Simulation summary

| compound | space group | system | functional | calculated band-gap energy [eV] | measured |
|---|---|---|---|---|---|
| zinc-blende AlAs | - | uniaxial [110] strain of -1.2% | DFT-HSE06 | 2.02 | unstrained AlAs (cubic, F-43m): band gap 2.16 eV (indirect) |
| wurtzite ZnS | - | biaxial ε∥ = -3%, (0001) plane | GW (G0W0 from LDA) | 3.44 | unstrained ZnS (2H, P63mc): band gap 3.91 eV (2 K, gap at Gamma) |
| MgHgS2 | P-4m2 | - | WC | 1.02 | - |
| zinc-blende CdS | F4̄3m | uniaxial [111] strain of +2.4% | PBE+D4 | 1.03 | unstrained CdS (sphalerite, F-43m): band gap 2.42 eV (298 K) |
| B3 BeSe | - | uniaxial [111] strain of -0.75% | RPBE | 3.72 | unstrained BeSe (F-43m): band gap 4.2 eV |
| Tl₃TaS₄ | I4̄3m | - | DFT-PBEsol | 2.39 | optical gap 2.6 eV (optical transmittance edge) |
| rock-salt CaS | Fm3̄m | biaxial ε∥ = -1.6%, (111) plane | GW (G0W0 from PBE) | 3.97 | unstrained CaS (Fm-3m): band gap 4.41 eV |
| NaTlO2 | R-3m | at 4.5 GPa | DFT (LDA) | 0.70 | - |
| Pb₃Se₂Te | P3̄m1 | - | DFT (LDA) | 0.22 | - |
| Nb₂B | P3̄m1 | - | DFT-PBEsol | 0.00 | - |
| rock-salt CsBr | Fm-3m | - | HSE06@PBE | 5.57 | CsBr (Pm-3m): band gap 7.3 eV |
| rock-salt YBi | Fm-3m | - | LAK | 0.00 | band gap 0 eV (metallic, no gap) |
| PdMg | Pm3̄m | with the lattice vectors of PdIn | DFT-r2SCAN | 0.00 | - |
| zinc-blende InP | F-43m | -3% uniaxial strain along [001] | DFT-PBE | 0.37 | unstrained InP (F-43m): band gap 1.35 eV (300 K) |
| cubic Rb₂GeF₆ | - | - | DFT-r2SCAN | 7.23 | - |
| marcasite-type RuAs₂ | Pnnm | biaxial ε∥ = +1%, (001) plane | GW (G0W0 from PBEsol) | 0.79 | unstrained RuAs2 (Pnnm): band gap 0.8 eV (powder, 300 K, optical reflectance) |
| ordered W₀.₂₅Mo₀.₇₅ | P4/mmm | - | DFT-r2SCAN | 0.00 | - |
| MgZnTe2 | P-4m2 | +1% biaxial strain in the (001) plane, other dimensions held | MS2 | 1.91 | - |
| ordered AlP₀.₅As₀.₅ | P3m1 | biaxial ε∥ = -2.4%, (112̄0) plane | DFT-PBE | 1.24 | - |
| GaAl3N4 | P3m1 | - | DFT-PBE | 3.16 | Al0.75Ga0.25N (alloy, wurtzite, P63mc): band gap 5.25 eV (film, 300 K, deep-UV photoluminescence) |
| HfNbC₂ | P4/mmm | superlattice, 1/1 stacking | DFT-PBEsol | 0.00 | - |
| Pt | Fm-3m | - | rSCAN | 0.00 | band gap 0 eV (a metal, no gap) |
| rutile SnO2 | P42/mnm | -3% biaxial strain in the (001) plane, other dimensions held | DFT-PBEsol | 1.54 | unstrained SnO2 (P42/mnm): band gap 3.5 eV (approximate) |
| wurtzite InN | - | biaxially strained by +3.6% in the (0001) plane, cell otherwise fixed | DFT-PBE | 0.00 | unstrained InN (wurtzite, P63mc): band gap 0.7 eV (298 K, approximate) |